{"compound": "hexagonal Pt6GeSi2", "space_group": "P-6", "system": "+2% uniaxial deformation along [0001], cell otherwise fixed", "method": "r²SCAN", "electronic DOS in a window of about ±0.2 eV centered on the Fermi energy [states/eV per atom]": 0.205, "strain energy [meV atom⁻¹]": 4.004, "uniaxial stress σ (positive in tension) [GPa]": 4.305}
{"compound": "orthorhombic TaWO5", "space_group": "Amm2", "system": "(100)-plane biaxial strain: +3%", "method": "PBEsol", "electronic DOS in a window of about ±0.2 eV centered on the Fermi energy [states/eV per atom]": 0.524, "average in-plane stress (tensile positive) [GPa]": 15.24}
{"compound": "T′-phase lanthanum copper oxide", "system": "using the La2PdO4 cell parameters", "method": "WC", "remark": "doubtful", "electronic DOS in a window of about ±0.2 eV centered on the Fermi energy [states/eV per atom]": 0.197}
{"compound": "trigonal Ta2CN", "space_group": "P3m1", "system": "(0001) biaxial strain, ε_∥ = -3%, ε_⊥ = 0", "method": "r2SCAN+D3(BJ)-ATM", "electronic DOS in a window of about ±0.2 eV centered on the Fermi energy [states/eV per atom]": 0.499, "avg. Fermi velocity v_F [10⁵ m/s]": 4.026, "strain energy [meV atom⁻¹]": 39.03, "average in-plane stress (tensile positive) [GPa]": -16.35}
{"compound": "rhombohedral LiHg", "space_group": "R-3m", "method": "PBE", "electronic DOS in a window of about ±0.2 eV centered on the Fermi energy [states/eV per atom]": 0.318}
{"compound": "orthorhombic nickel monosilicide", "space_group": "Pmmn", "method": "LDA", "electronic DOS in a window of about ±0.2 eV centered on the Fermi energy [states/eV per atom]": 0.264, "avg. Fermi velocity v_F [10⁵ m/s]": 6.000}
{"compound": "trigonal Hg3STe2", "space_group": "P-3m1", "method": "PBEsol", "electronic DOS in a window of about ±0.2 eV centered on the Fermi energy [states/eV per atom]": 0.486}
{"compound": "rhombohedral Hf5C2N3", "space_group": "R-3m", "system": "(0001)-plane biaxial strain: -4.5%", "method": "PBE", "electronic DOS in a window of about ±0.2 eV centered on the Fermi energy [states/eV per atom]": 0.230, "strain energy [meV atom⁻¹]": 88.23, "average in-plane stress (tensile positive) [GPa]": -27.21}
{"compound": "trigonal CrMoN2", "space_group": "P-3m1", "system": "using the NbMoN2 cell parameters", "method": "AM05", "electronic DOS in a window of about ±0.2 eV centered on the Fermi energy [states/eV per atom]": 0.813, "maximum site-projected spin moment [Bohr magnetons]": 0.001}
{"compound": "Ta", "space_group": "Im-3m", "method": "r²SCAN", "electronic DOS in a window of about ±0.2 eV centered on the Fermi energy [states/eV per atom]": 1.256, "avg. Fermi velocity v_F [10⁵ m/s]": 6.175, "Voigt–Reuss–Hill shear modulus [GPa]": 63.90, "Hill Young's modulus E_H [GPa]": 173.4, "elastic stiffness c11 [GPa]": 270.1, "elastic stiffness c12 [GPa]": 168.0, "measured": "shear modulus = 68.9 GPa, Young's modulus = 190 GPa (wire, 0.08 mm diameter), C11 = 266.8 GPa (bcc, single crystal, 300 K), C12 = 161 GPa (bcc, single crystal, 298 K)"}
{"compound": "MnCo3PbGe3", "space_group": "R3", "method": "optB88-vdW", "electronic DOS in a window of about ±0.2 eV centered on the Fermi energy [states/eV per atom]": 0.695, "electron spin polarization in an energy window around E_F [%]": -54.54, "maximum site-projected spin moment [Bohr magnetons]": 2.093}
{"compound": "ReSSe", "system": "nanosheet", "method": "PBE", "electronic DOS in a window of about ±0.2 eV centered on the Fermi energy [states/eV per atom]": 0.701, "average in-plane Young's modulus of the sheet [N/m]": 86.17}
{"compound": "TiOs", "space_group": "Pm-3m", "system": "on the lattice of HfOs", "method": "vdW-DF-cx", "electronic DOS in a window of about ±0.2 eV centered on the Fermi energy [states/eV per atom]": 0.194, "avg. Fermi velocity v_F [10⁵ m/s]": 6.340}
{"compound": "hexagonal NbReS2Te2", "space_group": "P-6m2", "method": "PBE", "electronic DOS in a window of about ±0.2 eV centered on the Fermi energy [states/eV per atom]": 0.529}
{"compound": "Mg2Sn2STe3", "space_group": "Pmmm", "system": "+4.5% biaxial strain in the (001) plane", "method": "PBE", "electronic DOS in a window of about ±0.2 eV centered on the Fermi energy [states/eV per atom]": 0.090}
{"compound": "monoclinic AgCuPdSn", "space_group": "Pm", "method": "WC", "electronic DOS in a window of about ±0.2 eV centered on the Fermi energy [states/eV per atom]": 0.366}
{"compound": "cubic chromium metal", "space_group": "Im-3m", "method": "LDA", "remark": "doubtful", "electronic DOS in a window of about ±0.2 eV centered on the Fermi energy [states/eV per atom]": 0.678, "avg. Fermi velocity v_F [10⁵ m/s]": 5.659, "Voigt–Reuss–Hill shear modulus [GPa]": 137.1, "Hill Young's modulus E_H [GPa]": 359.0, "elastic stiffness c11 [GPa]": 585.5, "elastic stiffness c12 [GPa]": 178.1, "measured": "shear modulus = 117 GPa (bcc), Young's modulus = 279 GPa (bcc), C11 = 350 GPa (single crystal, 293 K), C12 = 67.8 GPa (single crystal, 300 K)"}
{"compound": "Ni4PtGe3", "space_group": "Pm", "system": "on the lattice of Ni4SiGe3", "method": "LDA", "electronic DOS in a window of about ±0.2 eV centered on the Fermi energy [states/eV per atom]": 0.570}
{"compound": "Sr2HfRuO6", "space_group": "I4/m", "system": "-1.2% uniaxial strain along [110]", "method": "PBE", "electronic DOS in a window of about ±0.2 eV centered on the Fermi energy [states/eV per atom]": 0.280, "electron spin polarization in an energy window around E_F [%]": -98.80, "maximum site-projected spin moment [Bohr magnetons]": 1.400, "strain energy [meV atom⁻¹]": 1.829, "uniaxial stress σ (positive in tension) [GPa]": -3.435}
{"compound": "MgCu2", "space_group": "Fd-3m", "system": "at 10 GPa", "method": "PW91", "electronic DOS in a window of about ±0.2 eV centered on the Fermi energy [states/eV per atom]": 0.408}
{"compound": "hexagonal PbSb", "space_group": "P-6m2", "method": "LAK", "electronic DOS in a window of about ±0.2 eV centered on the Fermi energy [states/eV per atom]": 0.592}
{"compound": "Ga2TeS", "space_group": "R-3m", "method": "PBEsol", "electronic DOS in a window of about ±0.2 eV centered on the Fermi energy [states/eV per atom]": 0.416, "avg. Fermi velocity v_F [10⁵ m/s]": 8.641}
{"compound": "hexagonal close-packed magnesium metal", "system": "+2.25% uniaxial deformation along [11-20], cell otherwise fixed", "method": "PBEsol", "electronic DOS in a window of about ±0.2 eV centered on the Fermi energy [states/eV per atom]": 0.433, "uniaxial stress σ (positive in tension) [GPa]": 0.820}
{"compound": "hexagonal NbMoS4", "space_group": "P-6m2", "system": "+1.5% [11-20] uniaxial strain", "method": "TPSS", "electronic DOS in a window of about ±0.2 eV centered on the Fermi energy [states/eV per atom]": 0.429}